Calculated properties

BEEF-vdW run on CsNaBe2P2 (#164) finished: volume = 21 Å³/atom
r2SCAN meta-GGA run on ScNiGa5 (#123) finished: volume = 16 Å³/atom
r2SCAN meta-GGA run on NdNiRuAs2 (#129) finished: volume = 17 Å³/atom
r2SCAN+rVV10 run on MgZnSnSe4 (#82) finished: volume = 26 Å³/atom
r2SCAN+rVV10 run on Li2PbCl6 (#162) finished: volume = 22 Å³/atom
DFT-LDA run on LaNiGe3 (I4mm) finished: volume = 18 Å³/atom
r2SCAN+rVV10 run on TlSbF8 (P-1) finished: volume = 13 Å³/atom
r2SCAN meta-GGA run on Cu3Au-type PtCu3 finished: volume = 12 Å³/atom
r2SCAN meta-GGA run on NiAs-type CoSb (#194) finished: volume = 17 Å³/atom; vs measured: volume = 17.03 Å³/atom (diffraction)
r2SCAN+rVV10 run on ScPd3H (#221) finished: volume = 13 Å³/atom
r2SCAN+rVV10 run on Ti3Au2C2 (R-3m) finished: volume = 13 Å³/atom
r2SCAN meta-GGA run on YAgO2 (R-3m) finished: volume = 16 Å³/atom
r2SCAN+U run on Ba2PbMnO6 (#225) finished: volume = 14 Å³/atom
r2SCAN meta-GGA run on Li2Mg3S4 (#166) finished: volume = 17 Å³/atom
r2SCAN meta-GGA run on Lu2BeO4 (#62) finished: volume = 12 Å³/atom
r2SCAN+rVV10 run on Na2Sn2Se3 (P-3m1) finished: volume = 26 Å³/atom
r2SCAN+rVV10 run on alpha-AlF3 finished: volume = 10 Å³/atom; vs measured: volume = 10.92 Å³/atom (diffraction)
r2SCAN meta-GGA run on RbLiZnO2 (#12) finished: volume = 14 Å³/atom
r2SCAN+rVV10 run on LuBiO4 (I-4m2) finished: volume = 16 Å³/atom
r2SCAN+rVV10 run on Cs2SeBr6 (#225) finished: volume = 34 Å³/atom
r2SCAN meta-GGA run on CrB-type CaSi finished: volume = 24 Å³/atom; vs measured: volume = 24.22 Å³/atom (diffraction)
GGA-PBE run on ThB4 (#127) finished: volume = 11 Å³/atom; vs measured: volume = 10.83 Å³/atom (diffraction)
r2SCAN meta-GGA run on Ga3AlO6 (#33) finished: volume = 10 Å³/atom
BEEF-vdW run on Zr2HSe (#156) finished: volume = 17 Å³/atom